Calculated properties

Calculations on rocksalt lanthanum monotelluride ((110) plane strained biaxially by +1.5%, remaining dimensions unchanged) with r2SCAN yield an average nearest-neighbor distance of 3.270 Å, a shortest bond length from Te to its first coordination sphere of 3.270 Å and a longest center-to-vertex distance in the Te coordination polyhedron of 3.294 Å. With PET-MAD-S 1.6 (machine-learned potential), we obtain for elpasolite Cs<sub>2</sub>NaLuCl<sub>6</sub> a V/N of 30 Å3/atom. With PET-OMat-S (machine-learned potential), we obtain for rocksalt calcium monotelluride a V/N of 33 Å3/atom. Experimentally, it has a volume of 31.93 Å³/atom (diffraction). Calculations on cubic CsKPdF<sub>6</sub> in F-43m with LDA yield a heat of formation of -2.3 eV per atom. Calculations on cubic ZnAl<sub>2</sub>S<sub>4</sub> (zinc aluminum sulfide) in Fd-3m (+0.8% [110] uniaxial strain) with PET-OMat-S (machine-learned potential) yield a V/N of 18 Å3/atom. In the lab, unstrained ZnAl2S4 (Fd-3m) shows a volume of 17.88 Å³/atom (diffraction). Calculations on tetragonal CdAlInTe<sub>4</sub> in I-4 with GLLB-SC yield a directionally averaged hole effective mass (harmonic mean) of 0.282 m_e. With HSE06@PBE, we obtain for Ga8SeS7 in P3m1 (at 1 GPa) a theoretical smallest valence-to-conduction band gap at the same k-point of 2.394 eV. Calculations on cubic AgCu<sub>2</sub>Al in F-43m with SevenNet-0 (machine-learned potential) yield a heat of formation of -0.1 eV per atom. Calculations on cubic BaTiO3 in Pm-3m with PBEsol yield a theoretical band gap E<sub>g</sub> of 1.7 eV. When it is measured, the band gap is 3.41 eV (thermal gap from high-temperature equilibrium conductivity (above 600 C), conductivity minimum vs PO2). With PBE, we obtain for BeZn2S2Se in P3m1 a heat of formation of -0.8 eV per atom. With PBE, we obtain for rhombohedral NaAgClI in R3m (pressurized to 2 GPa) a V/N of 26 Å3/atom. With PET-OMat-S (machine-learned potential), we obtain for Ba2ZrTiO6 in Fm-3m (-2% biaxial strain in the (001) plane) a V/N of 14 Å3/atom. With r2SCAN, we obtain for monoclinic Y<sub>3</sub>InN<sub>4</sub> in C2/c a ρ<sub>calc</sub> of 6.399 g/cm^3, an average nearest-neighbor distance of 2.397 Å, an a of 11.80 Å, a cell length b of 6.864 Å, a c lattice constant of 5.940 Å and an angle between the a and c axes of the conventional cell of 109.2 °. Calculations on HgTe in F-43m with r2SCAN yield a V/N of 36 Å3/atom. In experiments on it, the volume is 33.70 Å³/atom (diffraction). With PBE, we obtain for orthorhombic Ag<sub>2</sub>S (disilver sulfide) in Cmcm (-1.2% (100) biaxial strain) a theoretical band gap E<sub>g</sub> of 0.9 eV. Experimentally, unstrained Ag2S (P21/c) has a band gap of 0.92 eV. Calculations on Ru2Pd2Si3Ge in Pm with PET-OMat-S (machine-learned potential) (remark: without LO-TO splitting) yield a highest phonon wavenumber at q = 0 (without LO–TO splitting) of 399 cm^-1.